Néel temperature: theory against experiment

inverse trirutile Cr2WO6 (P42/mnm): calculated: r2SCAN+U 46 K | expt.: 44.9 K (from the specific heat, on a polycrystal)
double perovskite Ca2NiWO6: calculated: r2SCAN+U 24 K | expt.: 52.5 K (by magnetic susceptibility, on a polycrystal)
rutile MnF2: calculated: r2SCAN+rVV10 fit to orders, Monte Carlo 101 K; r2SCAN+U 59 K; r2SCAN+U fit to orders, Monte Carlo 59 K | expt.: 66.2 K
LiVSi2O6 clinopyroxene (C2/c): calculated: r2SCAN+U 20 K | expt.: 24 K (by nuclear magnetic resonance, on a powder)
TlFeO3 (Pnma): calculated: DFT-r2SCAN 531 K | expt.: 560 K (by magnetic measurements)
NiCrO4 (Cmcm): calculated: r2SCAN+U 9.9 K | expt.: 23 K (orthorhombic)
MnGa2O4 (Fd-3m): calculated: r2SCAN+U 51 K | expt.: 33 K (spinel)
KFeS2 (C2/c): calculated: r2SCAN linear response, Monte Carlo 315 K; DFT-r2SCAN 313 K | expt.: 250 K (by neutron diffraction and heat capacity)